Calculated properties

| formula | space group | case | measured | functional | V/N [Å^3/atom] |
|---|---|---|---|---|---|
| trigonal Ca1 O3 Zn2 | P31m | - | - | PET-OMAD-S (machine-learned potential) | 13 |
| tetragonal C1 Lu8 Si5 | I-4 | - | - | hybrid DFT (HSE06) | 22 |
| tetragonal Lu1 Mo2 Si2 | I4/mmm | - | - | HSEsol | 17 |
| MnP-type PdSi | Pnma | -1% biaxial strain in the (001) plane | unstrained PdSi (Pnma): volume 14.65 Å³/atom (diffraction) | TM | 14 |